Q: What does r2SCAN+rVV10 give for NaZnGa₃GeTe₄ (P2₁3)?
A: The magnetic moment is 0.00 μB/atom.

Task: estimate the r2SCAN+rVV10 result for CaIn₂TeSe₆ (C2/m).
Answer: magnetic moment 0.00 μB/atom

Measurements on Ni0.6Mn0.4Al (alloy, Pm-3m) find a saturation moment per atom of 0.255 μB (4 K, vibrating sample magnetometry).
Q: What does DFT (r2SCAN) give for Mn₂Ni₃Al₅ (C2/m)?
A: The magnetic moment is 0.00 μB/atom.

Task: estimate the r2SCAN+U+rVV10 result for Co₈AlTi₃TcSi₁₆O₅₁ (P1) (remark: the magnetic order is undecided).
Answer: magnetic moment 0.30 μB/atom

Q: What does DFT (r2SCAN) give for Nb3Ni2Si (Fd-3m)?
A: The magnetic moment is 0.00 μB/atom.

Q: What does DFT (r2SCAN) give for CaIr₂Al₂ (I4/mmm)?
A: The magnetic moment is 0.00 μB/atom.

Task: estimate the DFT (r2SCAN) result for CuZn2ScO4 (P-3m1).
Answer: magnetic moment 0.00 μB/atom

Q: What does DFT (r2SCAN) give for NaGa₂Hf₂N₅ (P6₃mc)?
A: The magnetic moment is 0.00 μB/atom.

Q: What does HSE06+D3 give for Cs₆As₂Se₇ (P1̄)?
A: The magnetic moment is 0.00 μB/atom.

Task: estimate the DFT (r2SCAN) result for ScAl₇P₈ (P3m1).
Answer: magnetic moment 0.00 μB/atom

Task: estimate the DFT (r2SCAN) result for Al₂Si₂Se₇ (C2).
Answer: magnetic moment 0.00 μB/atom

Task: estimate the r2SCAN+rVV10 result for KSc₁₅B₂₄ (P6̄2m).
Answer: magnetic moment 0.00 μB/atom

Q: What does DFT (r2SCAN) give for Hf3TaPb2B6 (P3m1)?
A: The magnetic moment is 0.00 μB/atom.

Q: What does r2SCAN+U give for La₁₅Cu₁₆GaO₄₈ (Cm)?
A: The magnetic moment is 0.00 μB/atom.

Task: estimate the DFT (r2SCAN) result for Sr2Ti2Sb2OF2 (I4/mmm).
Answer: magnetic moment 0.00 μB/atom

Task: estimate the DFT (r2SCAN) result for Zr₄Co₇Si₆ (Im3̄m).
Answer: magnetic moment 0.05 μB/atom

Q: What does HSE06+D3 give for InNHBr (Pmn2₁)?
A: The magnetic moment is 0.00 μB/atom.

Q: What does r2SCAN+rVV10 give for Cs2CuTaSe4 (Fddd)?
A: The magnetic moment is 0.00 μB/atom.

Q: What does DFT (r2SCAN) give for AlBO₃ (Pnma)?
A: The magnetic moment is 0.00 μB/atom.

Task: estimate the r2SCAN+rVV10 result for Mg₁₇Sb₄Te₁₁ (Imm2).
Answer: magnetic moment 0.00 μB/atom

Q: What does HSE06+D3 give for NiAs-type MgS (P63/mmc)?
A: The magnetic moment is 0.00 μB/atom.

Q: What does HSE06+D3 give for ordered AlAs₀.₅P₀.₅ (I4̄2d)?
A: The magnetic moment is 0.00 μB/atom.

Task: estimate the DFT (r2SCAN) result for Sc2TiC2 (P-3m1) (remark: the magnetic order is undecided).
Answer: magnetic moment 0.07 μB/atom

Task: estimate the DFT (r2SCAN) result for Na₄GaVN₄ (C2).
Answer: magnetic moment 0.00 μB/atom